DFT results

formula	space group	case	method	remark	result	observed
Co2C	Pnnm	-0.75% axial strain in the [100] direction	PBEsol	-	computed E_gap 0.00 eV	-
Ca2NdRuO6	Fm-3m	-	PBEsol+SOC	doubtful	magnetization M 0.09 μB per atom	-
PtSn2Nb2S10	P-3m1	P = 2 GPa	SG4	-	D(E) averaged from about 0.4 eV below to about 0.4 eV above E_F 0.266 states/eV per atom	-
ZrSi5C6	P-4m2	-	PBEsol	without LO-TO splitting	highest-frequency Γ mode without LO–TO splitting 872 1/cm	-
Ir2CoPdSi2	P3m1	biaxial ε_∥ = -3%, (0001) plane	r2SCAN	-	magnetization M 0.21 μB per atom	-
Ga7Bi2	P-31m	-	r2SCAN	-	cell volume per atom 22.0 Å³/atom	-
FeBr2	C2/m	-	rVV10	not the ground state	D(E) averaged from about 0.4 eV below to about 0.4 eV above E_F 0.842 states/eV per atom; VRH shear modulus G 12.41 GPa; isotropic Young's modulus in the Voigt–Reuss–Hill (VRH) scheme 32.18 GPa; largest atomic spin magnetic moment 3.465 μ_B; Voigt-Reuss-Hill Poisson ratio ν_VRH 0.296	FeBr2 (CdI2-type, P-3m1): ordered moment = 4.4 μB (for Fe)
CoNi5	P-62m	-	HLE17	-	D(E) averaged from about 0.2 eV below to about 0.2 eV above E_F 1.407 states/eV per atom; near-E_F spin polarization -84.23 %; largest atomic spin magnetic moment 1.912 μ_B	-